{"compound": "monoclinic Pb2BiTaO6", "space_group": "C2/m, #12", "system": "(100) in-plane biaxial strain of -2%", "method": "HSE06@PBE", "calculated band-gap energy [eV]": 2.71}
{"compound": "monoclinic Pb4H8N2S2", "space_group": "C2/c, #15", "system": "in the Sn4H8N2S2 lattice", "method": "r2SCAN+rVV10+SOC", "calculated band-gap energy [eV]": 1.74}
{"compound": "Cs6RbKHg4P4", "space_group": "Cm", "method": "DD-r2SCANH", "calculated band-gap energy [eV]": 1.70}
{"compound": "tetragonal ScIrCo2", "space_group": "P4/mmm, #123", "method": "HSEsol", "calculated band-gap energy [eV]": 0.00}
{"compound": "C2H4O2SSe", "space_group": "Pc", "system": "at 1.5 GPa", "method": "r2SCAN+rVV10+SOC", "calculated band-gap energy [eV]": 3.17}
{"compound": "tetragonal cadmium diarsenide", "space_group": "I4_122, #98", "system": "+1.6% biaxial (100) strain at constant perpendicular cell length", "experiment": "unstrained CdAs2 (tetragonal, I4122): band gap = 1.0 eV", "method": "HSEsol", "calculated band-gap energy [eV]": 0.73}
{"compound": "BeCu2SnSe4", "space_group": "Ama2", "method": "sX-LDA", "calculated band-gap energy [eV]": 0.00}
{"compound": "hexagonal AuRhSe2", "space_group": "P6_3/mmc, #194", "system": "shear strain of +2.25% between the [0001] and [11-20] directions", "method": "LC-ωPBE", "calculated band-gap energy [eV]": 5.06}
{"compound": "orthorhombic Cr3CP", "space_group": "Cmcm, #63", "method": "MS-PBEl", "calculated band-gap energy [eV]": 0.00}
{"compound": "KNaNb2Se6", "space_group": "Cmm2", "method": "r²SCAN", "calculated band-gap energy [eV]": 0.00}
{"compound": "monoclinic Nb2MnTe4", "space_group": "C2/m, #12", "system": "↑↑ spin arrangement", "method": "r²SCAN", "calculated band-gap energy [eV]": 0.00}
{"compound": "α-TiCr2", "method": "HSEsol", "calculated band-gap energy [eV]": 0.00}
{"compound": "monoclinic Hf3Se4Te2", "space_group": "C2/m, #12", "system": "pressure: 2 GPa", "method": "rMGGAC", "calculated band-gap energy [eV]": 0.27}
{"compound": "monoclinic SnSi4O9", "space_group": "C2, #5", "method": "r²SCAN", "calculated band-gap energy [eV]": 3.75}
{"compound": "monoclinic KScS2", "space_group": "C2, #5", "method": "vdW-DF", "calculated band-gap energy [eV]": 2.64}
{"compound": "tetragonal Na2TlNbO4", "space_group": "I-42m, #121", "system": "(110) in-plane biaxial strain of +2%", "method": "r²SCAN", "calculated band-gap energy [eV]": 3.85}
{"compound": "monoclinic sodium metathioantimonite", "space_group": "C2/m, #12", "system": "(001) in-plane biaxial strain of +3%", "experiment": "NaSbS2 (C2/c): optical gap = 1.73 eV (at room temperature, by diffuse reflectance, on a powder)", "method": "HSE06@PBE", "calculated band-gap energy [eV]": 0.87}
{"compound": "monoclinic Cd3Zn3TeS3Se2", "space_group": "Cm, #8", "method": "evGW0@r2SCAN", "calculated band-gap energy [eV]": 1.89}
{"compound": "orthorhombic Ca2SiTe4", "space_group": "Imma, #74", "system": "ordered, space group Imma, 46% unlike pairs", "method": "HSE06", "calculated band-gap energy [eV]": 0.00}
{"compound": "cubic Pt7Cu", "space_group": "Fm-3m, #225", "system": "(001) in-plane biaxial strain of +2%", "method": "LDA", "calculated band-gap energy [eV]": 0.00}
{"compound": "Pt3AuSn8", "space_group": "R-3", "system": "at 1.5 GPa", "method": "mBEEF", "calculated band-gap energy [eV]": 0.00}
{"compound": "TlRbLi2TeSe", "space_group": "Pm", "system": "+1.5% biaxial strain in the (001) plane", "method": "HSE06", "calculated band-gap energy [eV]": 2.05}
{"compound": "rhombohedral SrIn", "space_group": "R-3m, #166", "system": "CuPt-type input structure", "method": "HSE06", "calculated band-gap energy [eV]": 0.00}
{"compound": "trigonal MgZn5S4Se2", "space_group": "P3m1, #156", "system": "pressure: 2 GPa", "method": "BLYP", "calculated band-gap energy [eV]": 1.69}
{"compound": "trigonal Mg6SeS2Te3", "space_group": "P31m, #157", "method": "TASK", "calculated band-gap energy [eV]": 3.81}
{"compound": "monoclinic In7P6Sb", "space_group": "Cm, #8", "method": "PBE0", "calculated band-gap energy [eV]": 1.47}
{"compound": "α-elemental nitrogen", "space_group": "Pa-3, #205", "experiment": "N2 (Pa-3): optical gap = 8.5 eV (film, 6 K, VUV absorption)", "method": "r2SCAN50", "calculated band-gap energy [eV]": 13.55}
{"compound": "trigonal GeBi2Sb2Te7", "space_group": "P-3m1, #164", "system": "-2.25% uniaxial deformation along [11-20]", "method": "LDA", "calculated band-gap energy [eV]": 0.17}
{"compound": "MoWCo4Ni2", "space_group": "Cmmm", "system": "+2.4% biaxial strain in the (010) plane", "method": "r²SCAN", "calculated band-gap energy [eV]": 0.00}
{"compound": "InSbTe3", "space_group": "Cmm2", "method": "HSE06+D3(BJ)", "calculated band-gap energy [eV]": 0.00}
{"compound": "rhombohedral barium fluosilicate", "space_group": "R-3, #148", "method": "optPBE-vdW", "calculated band-gap energy [eV]": 7.53}
{"compound": "Ni3PtAu2Cu9", "space_group": "Cm", "method": "HISS", "calculated band-gap energy [eV]": 0.00}